Computed values

| formula | symmetry | theory | average volume per atom [Å³/atom] | measured |
|---|---|---|---|---|
| rutile ZnF2 | P42/mnm | SevenNet-l3i5 (machine-learned potential) | 12.2 | volume 11.55 Å³/atom (diffraction) |